Computed values

Crystal, Symmetry, Theory, Remark, Top optical phonon [cm-1], measured
Rb2TiO3, Cmce, DFT-HSE06, without LO-TO splitting, 868, -
Mn₂HgCuO₆, No. 12, r2SCAN+U, without LO-TO splitting, 634, -
Ba₃Ge₂Sb₄, No. 14, r2SCAN+rVV10, without LO-TO splitting, 239, -
V₆Fe₄Mn₃O₂₄, No. 2, r2SCAN+U+rVV10, without LO-TO splitting, 966, -
Nb₄HfBa₃O₁₅, No. 100, r2SCANh, without LO-TO splitting, 896, -
HfZn₂O₄, No. 91, DFT-HSE06, without LO-TO splitting, 692, -
MoSn₂O₆, No. 136, HSEsol, without LO-TO splitting, 790, -
SrErAl3SiO3N4, P63mc, r2SCANh, without LO-TO splitting, 961, -
monoclinic ferric arsenate, -, r2SCAN+U, without LO-TO splitting, 956, -
Li11TiP5, Cm, DFT-r2SCAN, without LO-TO splitting, 515, -
B3 beryllium telluride, -, DFT-r2SCAN, without LO-TO splitting, 455, "BeTe (F-43m): highest zone-centre phonon = 461 cm⁻¹ (film, Raman scattering)"
RhBO₃, No. 167, PBE0, without LO-TO splitting, 1320, -
clinopyroxene magnesium metagermanate, No. 15, DFT-r2SCAN, without LO-TO splitting, 858, "highest zone-centre phonon = 859 cm⁻¹ (powder, micro-Raman spectroscopy)"
CrBa₂O₅, No. 12, r2SCAN0, without LO-TO splitting, 987, -
Nb₂Mg₃O₈, No. 15, r2SCAN+U, without LO-TO splitting, 886, -
HfY₂O₅, No. 62, DFT-r2SCAN, without LO-TO splitting, 669, -